Ba₂ZnSi₂O₇ [#15]; DD-PBE0; calculated largest spacing between adjacent energy levels near the Fermi level: 7.480 eV; calculated highest occupied to lowest unoccupied eigenvalue gap: 7.480 eV
RbNaZnS2 [C2/c], neutral Rb vacancy, 30-atom cell; HSE (remark: doubtful: a hybrid seldom loses a moment, so this one has probably kept a false state from its start); calculated largest spacing between adjacent energy levels near the Fermi level: 3.474 eV; calculated highest occupied to lowest unoccupied eigenvalue gap: 0.000 eV; total magnetic moment per cell: 0.000 μ_B; highest spin magnetic moment among all atomic sites: 0.000 μ_B
Mg₃WO₆ [#14], Ta at the W position (Ta(W)), 1 in 4; revTPSS; calculated largest spacing between adjacent energy levels near the Fermi level: 3.052 eV; calculated highest occupied to lowest unoccupied eigenvalue gap: 0.000 eV
ordered In₀.₂₅Ga₀.₇₅As [#25], neutral As-on-In antisite (As(In)), 32-atom cell; GW (G₀W₀@r²SCAN); calculated largest spacing between adjacent energy levels near the Fermi level: 0.551 eV; calculated highest occupied to lowest unoccupied eigenvalue gap: 0.551 eV [experiment: In0.25Ga0.75As (alloy, F-43m): band gap = 1.18 eV (film, strained on GaAs, optical measurement)]
ordered GaTe₀.₅Se₀.₅ [#2], Cd at the Ga position (Cd(Ga)) (site 3 of 4), 1 in 16; HSE06+D3(BJ); calculated largest spacing between adjacent energy levels near the Fermi level: 0.702 eV; calculated highest occupied to lowest unoccupied eigenvalue gap: 0.000 eV [experiment: GaTe0.5Se0.5 (alloy, monoclinic, C2/m): band gap = 1.8 eV (nanostructure, photoluminescence)]
In4Al2NP5 [Pm], Cd substituting for Al (site 2 of 2), 1 in 4; HSE; calculated largest spacing between adjacent energy levels near the Fermi level: 0.326 eV; calculated highest occupied to lowest unoccupied eigenvalue gap: 0.000 eV
Ga₃Al₂BAs₆ [#1], Cd at the Al position (Cd(Al)) (site 1 of 2), 1 in 4; MS1; calculated largest spacing between adjacent energy levels near the Fermi level: 0.464 eV; calculated highest occupied to lowest unoccupied eigenvalue gap: 0.000 eV
Mo₃S₂SeTe₃ [#8]; HSEsol; calculated largest spacing between adjacent energy levels near the Fermi level: 1.183 eV; calculated highest occupied to lowest unoccupied eigenvalue gap: 1.183 eV
ordered Mg₀.₇₅Hg₀.₂₅S [#65], P at the S position (P(S)) (next to 2 Hg and 4 Mg), 1 in 16; HSE (remark: doubtful); calculated largest spacing between adjacent energy levels near the Fermi level: 0.674 eV; total magnetic moment per cell: 0.500 μ_B; highest spin magnetic moment among all atomic sites: 0.150 μ_B
ordered PtS₀.₅Se₁.₅, two-dimensional (2D) nanosheet; HSE; calculated largest spacing between adjacent energy levels near the Fermi level: 2.095 eV; calculated highest occupied to lowest unoccupied eigenvalue gap: 2.095 eV
rubidium chloride [#160], S at the Cl position (S(Cl)) (site 2 of 2), 12.5% S; HSE; calculated largest spacing between adjacent energy levels near the Fermi level: 2.688 eV; calculated highest occupied to lowest unoccupied eigenvalue gap: 2.002 eV; total magnetic moment per cell: 1 μ_B [experiment: undoped RbCl (NaCl structure, Fm-3m): band gap = 8.5 eV]
SiC [P3m1]; DD-PBE0; calculated largest spacing between adjacent energy levels near the Fermi level: 2.728 eV; calculated highest occupied to lowest unoccupied eigenvalue gap: 2.728 eV [experiment: SiC (4H, P63mc): band gap = 3.3 eV (indirect)]